Simulation summary

When double perovskite Pb2ScSbO6 is calculated with DFT (PBEsol), the formation energy is -1.97 eV per atom.
When HfZrO4 (R-3m) is calculated with DFT (r2SCAN), the computed band gap is 4.02 eV.
In the lab, TiO2 (Pbca) shows a band gap of 3.0 eV (brookite). When brookite TiO2 (Pbca) is calculated with rSCAN, the computed smallest direct gap is 2.841 eV.
When Al2EuSb4 (Pnma) is calculated with PBE+U, the largest spin moment on one atom is 6.750 μB.
We ran DFT (PBEsol) on Ga12P6BiSb4As (Cm) and found that its density is 5.195 g/cm³, its mean distance to the nearest neighbour is 2.424 Å, its lattice constant a is 13.55 Å, its lattice constant b is 12.20 Å, its lattice constant c is 7.042 Å and its β of the conventional cell is 100.0 °.
We ran rigid-ion Morse (force field) on GeSi3O8 (C2) (-0.8% uniaxial strain along [100]) and found that its energy relative to the unstrained cell is 0.130 meV/atom and its uniaxial stress, positive in tension is -0.351 GPa.
When Ga2NiLa (Cmmm) is calculated with DFT (PBE), the density of states within about 0.2 eV of the Fermi level is 0.689 states/eV per atom.
When Zn3CdO4 (Cm) (at 8 GPa) is calculated with DFT (PBE), the hole mass (harmonic mean over directions) is 0.258 m_e.
When NbVO4 (P-4m2) is calculated with HSE03, the net magnetic moment is 0.33 μB per atom.
When Ba2BiTaO6 (R-3) is calculated with PET-MAD-S 1.6 (machine-learned potential), the volume is 15.7 Å³ per atom.
We ran RPBE on InRbCs2F6 (Fm-3m) and found that its computed smallest direct gap is 5.670 eV.
When TiZrHfN3 (P3m1) (+1% uniaxial strain along [0001]) is calculated with DFT (PBE), the density of states within about 0.2 eV of the Fermi level is 0.358 states/eV per atom, the energy relative to the unstrained cell is 1.040 meV/atom and the uniaxial stress, positive in tension is 3.091 GPa.
We ran MACE-MPA-0 (machine-learned potential) on YTiO2S (P4/mmm) and found that its shear modulus (Hill average) is 49.03 GPa, its Young's modulus (Hill average) is 130.8 GPa, its elastic constant C11 is 273.7 GPa, its elastic constant C12 is 147.4 GPa, its elastic constant C13 is 61.64 GPa and its elastic constant C33 is 164.7 GPa.
When α-Sn (Fd-3m) is calculated with DFT (LDA) (remark: doubtful), the density of states within about 0.2 eV of the Fermi level is 0.051 states/eV per atom.
We ran DFT (PBE) on osbornite (TiN) (remark: without LO-TO splitting) and found that its highest zone-center phonon frequency is 507 cm⁻¹.
We ran DFT (PBEsol) on HfWN2 (P3m1) and found that its density of states within about 0.4 eV of the Fermi level is 0.324 states/eV per atom.
In the lab, unstrained ZnSe (F-43m) shows a volume of 22.76 Å³/atom (diffraction). When ZnSe (P4/nmm) (-1.5% biaxial strain in the (001) plane) is calculated with r2SCAN+D3(BJ), the volume is 22.0 Å³ per atom.
We ran DFT (PBEsol) on FeCo3 (C2/m) (+2.4% biaxial strain in the (001) plane) (remark: doubtful) and found that its energy relative to the unstrained cell is 10.32 meV/atom.
When HfRbCsF6 (P3m1) is calculated with GW (G0W0 from PBE), the computed band gap is 10.70 eV.
We ran PBE+U on V2LaF11 (I4/mcm) and found that its formation energy is -3.43 eV per atom.
When AlIn5P6 (P-4m2) (-2.4% uniaxial strain along [001]) is calculated with GFN1-xTB (tight binding), the volume is 25.4 Å³ per atom.
When Al3NPAs (P3m1) (-0.8% biaxial strain in the (0001) plane) is calculated with DFT (PBEsol), the computed band gap is 0.00 eV.
When a two-dimensional (2D) nanosheet of GaSe is calculated with DFT (PBEsol), the electron affinity is 3.77 eV.
When PbCu2GeSe4 (I-4) is calculated with PET-OMat-S (machine-learned potential), the formation energy is -0.22 eV per atom.